Computed values

Calculations on triclinic C₆H₈ClN₃O₅ in #2 with r2SCAN+rVV10 yield an electron mass (at 13° from [110]) of 5.4 m_e and an electron mass (at 19° from [1−10]) of 7.1 m_e.

Calculations on tetragonal Hf₂Ru₅ZnB₂ in #127 with DFT (r2SCAN) yield a states at the Fermi level of 0.69 per eV per atom.

With DFT (r2SCAN), we obtain for tetragonal Er₂Mg₂Ru in #139 an interband ε2 (0.5 eV) of 27, an interband ε2 (0.75 eV) of 21, an interband ε2 (1 eV) of 25, an interband ε2 (1.25 eV) of 32, an interband ε2 (1.5 eV) of 28 and an interband ε2 (2 eV) of 19.

With DFT (r2SCAN), we obtain for tetragonal Ta₄Ru₅Sn in #123 (remark: elastically unstable) an elastic constant (C11) of 255 GPa, an elastic constant (C12) of 262 GPa, an elastic constant (C13) of 197 GPa, an elastic constant (C33) of 335 GPa, an elastic constant (C44) of 86.2 GPa and an elastic constant (C66) of 89.4 GPa.

With r2SCAN+rVV10, we obtain for triclinic C₆H₄FeN₃O₄S in #2 a shear modulus of 5.0 GPa, a Young's modulus of 13.2 GPa, a Poisson ratio of 0.32, a density of 2.01 g/cm³, a hydrostatic bulk modulus of 11.7 GPa and a universal anisotropy index of 3.3.

Calculations on monoclinic TaRh₂Pt₄ in #12 with DFT (r2SCAN) yield a nearest neighbours (Rh–Pt) of 2.71 Å, a nearest neighbours (Ta–Rh) of 2.73 Å and a nearest neighbours (Ta–Pt) of 2.74 Å.

Calculations on tetragonal YMnIrSi₂ in #119 with DFT (r2SCAN) yield a log moment slope with log volume of 0.87 and a hydrostatic bulk modulus of 149 GPa.

Calculations on monoclinic Ni₂Pt₈Au in #12 with DFT (r2SCAN) yield a site moments (Ni) of 1.15 μB and a site moments (Au) of 0.03 μB.

With GW (G₀W₀@r2SCAN), we obtain for monoclinic Sr₂Sb₂O₂S₃ in #12 a calculated least direct gap of 2.04 eV, a quasiparticle weight at valence top of 0.77, a quasiparticle weight at conduction bottom of 0.79, a calculated band gap with spin-orbit coupling of 1.88 eV and a calculated least direct gap with spin-orbit coupling of 1.99 eV. Measurements on Sr2Sb2O2S3 (P21/c) find a band gap of 2.44 eV (powder, diffuse reflectance).

With DFT (r2SCAN), we obtain for orthorhombic LaPdGa₂ in #65 a nearest neighbours (Pd–Ga) of 2.51 Å and a nearest neighbours (La–Pd) of 3.29 Å.

With r2SCAN+rVV10, we obtain for monoclinic Cd₃AsI₃ in #6 a nearest neighbours (Cd–As) of 2.54 Å and a nearest neighbours (Cd–I) of 2.81 Å.

Calculations on triclinic C₂₅H₂₀N₂O₈ in #1 with r2SCAN+rVV10 yield a mean Bader charge (C) of 0.17 e, a mean Bader charge (H) of 0.08 e, a mean Bader charge (O) of -0.84 e and a mean Bader charge (N) of 0.38 e.